- W2Re, (001) film, about 13 Å thick ({110} on the underlying cubic axes), with Mo for the outermost W: LDA electronic density of states at the Fermi level N(EF) 0.965 states/eV per atom
- A15 Nb₃Ge, neutral Nb vacancy defect, 32-atom simulation cell: PBEsol average outward relaxation of the first-neighbor shell around the defect 0.003 Å, max. displacement of host atoms 0.197 Å
- platinum sulfide (PtS₂), neutral S-on-Pt antisite in a sheet, 36-atom simulation cell, biaxially strained in-plane by +2%: PBEsol electron affinity χ 4.81 eV
- Sc₂PCl₃ (P4/mmm): AM05 (remark: doubtful) DOS within ~0.4 eV of EF 0.292 states/eV per atom
- BiSb3Se2Te4 (R3m), Sn substituting for Sb (site 1 of 3), 11.1% Sn: PBE+D3(BJ) (remark: doubtful: the moment doesn't fit the electron count, so bands are partly filled on this k-mesh) net magnetic moment of the simulation cell (spin only) 0.507 μ_B, maximum site-projected spin moment 0.054 μ_B
- BiSbSeTe₂ (R3m): PET-OMat-S+D3(BJ) (machine-learned potential) bulk modulus B 44 GPa
- zirconium tungsten oxide (Zr₃WO₈) (P-4m2): LDA DOS within ~0.4 eV of EF 0.291 states/eV per atom
- LaSbO₄(100) slab (Pbcn), film 8.1 angstroms in thickness: r2SCAN+D3(BJ) electron affinity χ 3.73 eV
- CoPt, (11-20) film, about 8 Å thick ({110} on the underlying cubic axes): r2SCAN work function Φ 4.77 eV
- wurtzite ZnS(11-20) slab, film 5.8 angstroms in thickness: r2SCAN+rVV10 surface energy 0.67 J m⁻²
- ordered Ta₀.₂₅Nb₀.₇₅N(100) slab (Imm2), film 4.4 angstroms in thickness: PBE DOS within ~0.2 eV of EF 0.729 states/eV per atom
- ordered Sc₀.₈In₀.₂N (I4/m), Mn on the Sc site, 1-in-12 replacement: PBE (remark: doubtful: the moment doesn't fit the electron count, so bands are partly filled on this k-mesh) net magnetic moment of the simulation cell (spin only) 2.445 μ_B, maximum site-projected spin moment 2.622 μ_B
- indium aluminum phosphide (InAl₂P₃) (Pmm2), neutral P vacancy defect (site 4 of 4), 24-atom simulation cell: LAK (remark: doubtful) net magnetic moment of the simulation cell (spin only) 0.497 μ_B, maximum site-projected spin moment 0.033 μ_B
- Sc6MgCdC2 (Fm-3m): PBEsol a-axis lattice constant 9.090 Å
- MoSn3S8 (R-3m), Br substituting for S (next to 3 Sn), 12.5% Br: MS2 DOS within ~0.4 eV of EF 0.334 states/eV per atom
- sodium bismuth sulfide (NaBiS₂) (R-3m), (11-20) facet, film 6.0 angstroms in thickness: HSE06@PBE electron affinity χ 3.82 eV
- α-V₂O₅(010) slab (Pmmn), film 5.8 angstroms in thickness: HSE06 theoretical minimum direct band gap 3.292 eV; vs measured: bulk V2O5 (Pmmn): smallest direct gap = 2.3 eV (powder, diffuse reflectance)
- In2GeMoS8 (I-4m2): SevenNet-0 (machine-learned potential) elastic modulus C11 1.14 GPa, elastic modulus C12 4.65 GPa, elastic modulus C13 3.89 GPa, elastic modulus C33 37.63 GPa, elastic modulus C44 -4.67 GPa, highest phonon frequency at q = 0 for the cell used in the calculation 437.6 cm⁻¹
- ordered AlP₀.₂₅As₀.₇₅ (R3m), O on the P site, 1-in-4 replacement: PBEsol (remark: doubtful: the moment doesn't fit the electron count, so bands are partly filled on this k-mesh) net magnetic moment of the simulation cell (spin only) 0.555 μ_B, maximum site-projected spin moment 0.026 μ_B
- ordered Hg₀.₅Cd₀.₅Se(11-20) slab (P3m1), film 6.6 angstroms in thickness: PBE average nearest-neighbor distance ⟨dNN⟩ 2.638 Å, distance between the top and bottom atomic planes of the slab 4.749 Å, minimum distance between any two atoms 2.602 Å
- SnGeSTe (Cm): HSE06@PBE theoretical bandgap energy 0.68 eV
- B20 CoSi (P2₁3), Zn on the Co site, 1-in-16 replacement: PBE a-axis lattice constant 4.457 Å, ⟨d⟩ from the doped site to its 13 NNs 2.591 Å, relative change in volume per atom 1.769 %
- nickel silicide (NiSi) (Pmmn), (001) facet, film 9.4 angstroms in thickness: PBEsol work function Φ 4.60 eV; vs measured: NiSi (Pnma): work function = 4.84 eV
- CsK₂RbI₂Br₂ (I-4m2), neutral Cs-on-K antisite (next to 2 Br and 4 I), 32-atom supercell, elemental reference states: PBE formation enthalpy -0.07 eV